Computed values

Compound & Space group & Case & expt. & Functional & Remark & Result \\
\hline
HfAgGa$_{2}$ & P4/mmm & +3% biaxial strain in the (001) plane & - & DFT (PBEsol) & - & average v$_{F}$ 6.927 10⁵ m/s \\
SrCu$_{2}$Sb$_{2}$ & P4/nmm & - & - & revTPSS & - & electronic DOS in a window of about ±0.2 eV centered on the Fermi energy 0.303 states/eV per atom \\
pyrite-type IrTe$_{2}$ & - & - & IrTe2 (C2): volume = 23.77 Å³/atom (100 K, diffraction) & DFT (r2SCAN) & doubtful & V/N 23.0 Å³/atom \\
CaMnS2 & R3m & - & - & DFT (PBEsol) & not the ground state & largest on-site spin moment 4.271 Bohr magnetons \\
TiMoN$_{2}$ & P4/mmm & - & - & PET-OMAD-S (machine-learned potential) & - & elastic constant C$_{44}$ 77.28 GPa; Poisson's ratio (Hill) 0.328; polycrystalline longitudinal elastic wave velocity v$_{l}$ 7.805 km/s; polycrystalline shear wave velocity 3.947 km/s; θ$_{D}$ from elastic constants 620.4 K \\
B1 LaSb & - & - & a = 6.49 Å (rock salt) & DFT (PBEsol) & - & D$_{calc}$ 6.455 g/cm³; average nearest-neighbour interatomic distance 3.225 Å; lattice constant a 6.449 Å; mean bond length between the Sb site and its 6 nearest neighbours 3.225 Å \\
NiCoO$_{2}$ & R$\bar{3}$m & on the lattice of PdCoO2 & - & DFT (PBE) & doubtful & electronic DOS in a window of about ±0.2 eV centered on the Fermi energy 0.754 states/eV per atom; average v$_{F}$ 1.537 10⁵ m/s; spin polarization ratio near the Fermi energy -29.56 % \\
Ga$_{2}$Ni$_{2}$Sn & P4/mbm & - & - & SevenNet-0 (machine-learned potential) & - & G$_{H}$ 20.71 GPa; isotropic Young's modulus in the Voigt–Reuss–Hill (VRH) scheme 58.76 GPa; elastic constant C$_{11}$ 143.0 GPa; elastic constant C$_{12}$ 102.7 GPa; elastic constant C$_{13}$ 107.8 GPa; elastic constant C$_{33}$ 163.8 GPa \\
rhombohedral Fe$_4$MgNiO$_8$ & No. 160 & at 6 GPa & Fe4MgNiO8 (alloy, Fd-3m): saturation moment per atom = 0.2132 μB (nanostructure, 5 K, SQUID saturation magnetization) & PBE+U & - & magnetic moment 0.86 μB per atom \\
Sc$_{2}$In$_{2}$GaN$_{5}$ & R3m & +1.5% biaxial strain in the (0001) plane & - & DFT (LDA) & - & harmonic average of the effective mass of holes over crystal directions 0.691 m₀; strain energy 6.822 meV/atom; avg. in-plane stress (+ = tension) 6.690 GPa \\
Zn2SSe & P3m1 & at 2 GPa & - & PET-OMat-S+D3(BJ) (machine-learned potential) & - & lowest zone-center optical phonon frequency (negative if imaginary) 41.93 1/cm \\
CaCuPbO$_{4}$ & I4mm & - & - & DFT (r2SCAN) & - & electronic DOS in a window of about ±0.2 eV centered on the Fermi energy 0.274 states/eV per atom \\
Ba$_{2}$CaWO$_{6}$ & I4/m & -3% biaxial strain in the (110) plane & - & DFT (PBEsol) & - & effective mass of electrons 0.79 m₀ \\
CdAlTlTe$_{4}$ & I$\bar{4}$ & - & - & LAK & - & computed lowest direct band-gap energy E$_{dir}$ 0.979 eV \\
MgCdIn4S8 & F-43m & on the lattice of MgCdIn4Se8 & - & DFT (r2SCAN) & - & effective mass of electrons 0.13 m₀ \\
V$_{2}$Pd$_{2}$Ag & Cmcm & - & - & DFT (PBE) & - & magnetic moment 0.00 μB per atom \\
GeC & P3m1 & -1.5% biaxial strain in the (0001) plane & - & DFT (r2SCAN) & without LO-TO splitting & highest-frequency Γ mode without LO–TO splitting 798 1/cm \\
tetragonal GeO$_{2}$ & - & at 6 GPa & - & DFT (PBEsol) & - & effective mass of electrons 0.25 m₀ \\
NbRuCoAl & P4mm & - & - & DFT (LDA) & - & electronic DOS in a window of about ±0.2 eV centered on the Fermi energy 0.714 states/eV per atom; average v$_{F}$ 2.930 10⁵ m/s \\
Y$_{3}$Ni$_{13}$B$_{2}$ & P6/mmm & - & - & DFT (PBE) & - & electronic DOS in a window of about ±0.4 eV centered on the Fermi energy 0.772 states/eV per atom; spin polarization ratio near the Fermi energy -12.66 %; largest on-site spin moment 0.224 Bohr magnetons \\
BaSrZr$_{2}$Te$_{6}$ & P$\bar{6}$m2 & - & - & PET-OMat-S (machine-learned potential) & - & V/N 34.4 Å³/atom \\
HfTa$_{2}$NbC$_{4}$ & P2/m & +1.5% shear strain between [010] and [001] & - & DFT (r2SCAN) & doubtful: a label or description may not fit the structure that was computed & d$_{min}$(Hf–first shell) 2.270 Å; longest center-to-vertex distance in the Hf coordination polyhedron 2.290 Å \\
HfZr2Ti2N5 & C2/m & +2% biaxial strain in the (001) plane, other dimensions held & - & DFT (PBE) & - & electronic DOS in a window of about ±0.2 eV centered on the Fermi energy 0.426 states/eV per atom; strain energy 15.91 meV/atom; avg. in-plane stress (+ = tension) 11.08 GPa \\
MnInAl & Fmmm & - & - & DFT (PBEsol) & - & magnetic moment 0.48 μB per atom \\
rhombohedral LaAlO$_{3}$ & - & +0.8% biaxial strain in the (0001) plane & - & DFT (PBE) & - & effective mass of electrons 1.09 m₀ \\
C$_{13}$Si$_{3}$ & P3m1 & - & - & DFT (PBE) & - & electronic DOS in a window of about ±0.4 eV centered on the Fermi energy 0.077 states/eV per atom \\
Ti3VO6 & Pm & +2% uniaxial strain along [010] & - & PET-OMat-S (machine-learned potential) & doubtful: it relaxed to a cell whose proportions differ from the given one's by over 8% & V/N 11.6 Å³/atom \\
Mg$_{2}$SSe & P$\bar{4}$m2 & - & - & DFT (LDA) & - & formation energy from the elements -1.30 eV/atom \\
2H-Ag & - & +3% biaxial strain in the (0001) plane & - & EAM (force field) & without LO-TO splitting & highest-frequency Γ mode without LO–TO splitting 172 1/cm \\
BaPb2C2O6F2 & R-3m & -1.5% biaxial strain in the (10-10) plane & - & HSE06@PBE & - & computed VBM–CBM gap 5.21 eV \\
NiCuAl$_{2}$ & P2/m & - & - & DFT (r2SCAN) & - & electronic DOS in a window of about ±0.2 eV centered on the Fermi energy 0.339 states/eV per atom; average v$_{F}$ 7.100 10⁵ m/s \\
Pt$_{3}$In$_{3}$Sn$_{2}$ & Pmm2 & - & - & LDA (VWN) & - & electronic DOS in a window of about ±0.2 eV centered on the Fermi energy 0.362 states/eV per atom \\